First-principles data

1. Mo₂O₈TaTi in Pmm2: rVV10 formation energy per atom -2.23 eV per atom
2. KLaO₆Zr₂ in I4̄2m: PBEsol harmonic average of the effective mass of holes over crystal directions 1.293 m0
3. Zr3Al3C5 in P63/mmc: PET-OMat-S (machine-learned potential) V/N 12.3 Å³/atom
4. AgCu2Al in F-43m: EAM (force field) lowest zone-centre optic mode frequency (negative when imaginary) 135.1 cm^-1
5. BiFeRu₂ in Fm3̄m, same cell size and shape as Ru₂FeSn: PBE (remark: doubtful) average distance from each atom to its closest neighbor 2.696 Å, average Bi-site bond length (8 nearest neighbors) 2.696 Å
6. GeS in P6₃/mmc: PBE V/N 20.7 Å³/atom [experimental value: GeS (Pnma): volume = 20.54 Å³/atom (diffraction)]
7. rock-salt TiN in Fm-3m: PBE bulk modulus B 276 GPa [experimental value: bulk modulus = 318 GPa (rock-salt)]
8. Ag5Pb2O6 in P-31m: SevenNet-0 (machine-learned potential) V/N 16.0 Å³/atom [experimental value: volume = 15.03 Å³/atom (diffraction)]
9. Se₄TaTe₄W₃ in P3m1: rVV10 formation energy per atom -0.25 eV per atom
10. ZB AsGa, at p = 3 GPa: PET-MAD-S 1.6 (machine-learned potential) V/N 21.8 Å³/atom [experimental value: AsGa (F-43m) at ambient pressure: volume = 22.59 Å³/atom (diffraction)]
11. L10 FePt, (110) biaxial strain, ε = -4.5%: PBEsol (remark: not the ground state) V/N 12.8 Å³/atom [experimental value: unstrained FePt (P4/mmm): volume = 13.70 Å³/atom (diffraction)]
12. Co3PdGeSi3 in R3: MACE-MPA-0 (machine-learned potential) bulk modulus B 198 GPa